ordered W0.5Mo0.5Ge0.5Si1.5 (P4mm), (110) surface plane, 9.1 Å film
functional: DFT-PBEsol
specific surface energy: 2.3 J m⁻²

ordered Sn0.125Si0.375Ge0.5 (Pm)
functional: DFT (LDA)
calculated gap between the highest occupied and lowest unoccupied levels: 0.000 eV

HfTi2N3 (P-3m1), neutral Ti-site vacancy, 24-atom cell
functional: DFT-PBE
average displacement of first-nearest-neighbor atoms away from the defect site: 0.077 Å
maximum host-atom displacement Δr_max: 0.106 Å

In2GaAs2Sb (Imm2), (100) surface plane, 8.6 Å film
functional: DFT-PBEsol
CBM depth below vacuum: 3.9 eV

Mg4ZnCd3Te8 (R3m)
functional: DFT-PBEsol
heat of formation: -0.6 eV/atom

SiC3 (Imm2)
functional: GFN1-xTB (tight binding)
B_0: 301 GPa

Ga4Sb3As (P-43m)
functional: DFT-PBEsol
volume: 27 Å³ per atom

wurtzite MgTe, (11-20) surface plane, 11.5 Å film
functional: PET-OMAD-S+D3(BJ) (machine-learned potential)
specific surface energy: 0.5 J m⁻²

Sr3P4 (Cc), Si replacing P (8-fold site), 1 in 16
functional: MACE-MPA-0+D3(BJ) (machine-learned potential)
substitution energy E_sub: 0.9 eV

ZnSnO3 (C2/m), (001) surface plane, 7.6 Å film
functional: DFT-PBE
ionization energy: 7.7 eV

RuNiSi2 (P4/mmm), (110) surface plane, 6.2 Å film
functional: AM05
average DOS within approximately ±0.2 eV of the Fermi level: 0.519 states/eV per atom

HfSSe (P3m1), 2D form, 3 layers
functional: PBE+D3(BJ)
remark: doubtful
CBM depth below vacuum: 5.1 eV

HfZrW2O10 (P1)
functional: DFT (LDA)
density ρ: 7.968 g/cm3
nearest-neighbor distance averaged over all atoms: 1.857 Å
unit-cell parameter a: 4.812 Å
b: 5.530 Å
c lattice constant: 6.953 Å
average distance d_avg from Zr to the 6 nearest atoms: 2.109 Å

Bi2Sb2SeS3Te2 (Pm)
functional: PET-MAD-S 1.6+D3(BJ) (machine-learned potential)
heat of formation: -0.3 eV/atom

Ga3AsSb2 (I-4m2), (100) surface, 8.5 Å film
functional: r2SCAN+D4
CBM depth below vacuum: 4.1 eV

WN (P63mc)
functional: DFT-PBE
unit-cell parameter a: 2.916 Å
c lattice constant: 6.443 Å

alpha-WP2, neutral P-site vacancy (8-fold site), 36-atom cell, P-rich
functional: DFT (r2SCAN)
energy of formation: 2.1 eV

LaPd2As2 (I4/mmm), Cd replacing Pd, 1 in 10
functional: optB88-vdW
average DOS within approximately ±0.4 eV of the Fermi level: 0.405 states/eV per atom

BiSbSTe2 (R3m), 2D form, 1 layer
functional: r2SCAN+D3(BJ)
remark: doubtful
ionization energy: 5.3 eV

BeCo2Si (Fm-3m), (110) surface plane, 7.5 Å film
functional: DFT-PBEsol
work function φ: 5.2 eV

ordered InP0.5Sb0.5 (R3m)
functional: DFT-PBEsol
average DOS within approximately ±0.4 eV of the Fermi level: 0.081 states/eV per atom

B19 MoIr
functional: PET-OMat-S (machine-learned potential)
volume: 15 Å³ per atom
measured: volume = 14.64 Å³/atom (diffraction)

PtCuAl3 (P3m1)
functional: EAM (force field)
remark: doubtful: it relaxed to a cell whose proportions differ from the given one's by over 8%
shear modulus (VRH average): 12.62 GPa
isotropic Young's modulus in the Voigt–Reuss–Hill (VRH) scheme: 36.12 GPa
c11: 108.5 GPa
c12: 99.77 GPa
c13: 59.99 GPa
c33: 130.8 GPa

GeSc2Se2Te2 (R3m), neutral antisite Se on the Ge sublattice, 28-atom cell
functional: rVV10
average displacement of first-nearest-neighbor atoms away from the defect site: 0.248 Å
maximum host-atom displacement Δr_max: 0.272 Å

ZnGePAs (R3m)
functional: SevenNet-0 (machine-learned potential)
c44: 15.72 GPa

PbGeBr2I2 (P2/m), sheet, 3 layers
functional: rVV10
ionization energy: 6.4 eV

NiPO3 (C2/m), 2D form, 1 layer
functional: rev-vdW-DF2
remark: not the ground state
heat of formation: -1.4 eV/atom

Pt3Rh5 (I4/mmm)
functional: revPBE
remark: doubtful: it includes the strain energy of another functional's geometry
alloy formation energy referenced to the Fm-3m phases of rhodium and platinum: -15.62 meV per atom

Ti4CN3 (Pmmm)
functional: DFT-PBEsol
average DOS within approximately ±0.4 eV of the Fermi level: 0.362 states/eV per atom

ReO3-type WO3, neutral O-site vacancy, 32-atom cell, W-rich
functional: DFT (LDA)
remark: doubtful: it includes the strain energy of another functional's geometry
energy of formation: 0.5 eV

Cs2Se3 (Cmc21)
functional: DFT-PBE
volume: 41 Å³ per atom
measured: volume = 37.86 Å³/atom (diffraction)

NiZnSn2 (P-3m1), (10-10) surface, 7.2 Å film
functional: DFT (LDA)
remark: doubtful: it includes the strain energy of another functional's geometry
specific surface energy: 1.1 J m⁻²